Simulation summary

Calculations on YCoF6 (space group R-3, rhombohedral) with PBEsol+SOC yield a magnetization M of 0.50 Bohr magnetons per atom. Calculations on CsUF6 (space group R-3, rhombohedral) with GGA-PBEsol yield a cell volume per atom of 19.4 Å^3/atom. In experiments on it, the volume is 19.58 Å³/atom (diffraction). Calculations on Na4CdAs2 (space group R-3m, rhombohedral) with LAK yield a CBM effective mass of 0.19 m0. With GGA-PBEsol, we obtain for Sc4ZnAuAg6 (space group I4mm, tetragonal) a softest optical mode frequency at q = 0 (negative if unstable) of 48.67 1/cm. With BEEF-vdW, we obtain for C8H2Cl4O4 (space group C2/m, monoclinic) (under 1.5 GPa) a cell volume per atom of 14.1 Å^3/atom. Calculations on a sheet of VOCl (+2.4% biaxial strain in its plane) with HSE (remark: doubtful: this k-mesh is coarse for a metal) yield an E_vac − E_CBM of 4.83 eV. Calculations on NiPt6In (space group P4/mmm, tetragonal) (+2% equibiaxial strain in (100), other strain components zero) with GGA-PBEsol yield a calculated energy gap of 0.00 eV. Calculations on GaAl4As5 (space group I-4m2, tetragonal) (+2% axial strain in the [110] direction) with r²SCAN (remark: doubtful) yield a CBM effective mass of 0.34 m0. Calculations on MnGeF4 (space group C2/c, monoclinic) with PBE0 yield a magnetization M of 0.83 Bohr magnetons per atom. Calculations on Hf2Zn3Al3 (space group Pmmm, orthorhombic) with HSE (remark: doubtful: it includes the strain energy of another functional's geometry) yield a formation energy of -0.39 eV/atom. When Hf2Zn3Al3 (alloy, Pm-3m) is measured, the formation enthalpy is -360.8 kJ/mol (300 K, direct drop calorimetry). Calculations on H4Hg2N2BrCl (space group Pmm2, orthorhombic) (+1.2% biaxial strain parallel to (001)) with HSE yield a CBM effective mass of 0.48 m0. Calculations on MnRhCoAl (space group F-43m) with LDA yield a cell volume per atom of 11.9 Å^3/atom. Calculations on TiSb3P (space group Pm, monoclinic) with LDA yield a density of states N(E) averaged over approximately EF ± 0.2 eV of 0.651 states/eV per atom. Calculations on HfZrSn2S8 (space group C2/m, monoclinic) (-1.2% biaxial strain parallel to (001)) with GGA-PBEsol yield a calculated energy gap of 0.26 eV. With mBEEF, we obtain for hexagonal diamond (C) an E − E(C2/m) of -190.2 meV/atom. Calculations on EuPd (space group Cmcm, orthorhombic) with PET-OMat-S (machine-learned potential) yield a cell volume per atom of 25.5 Å^3/atom.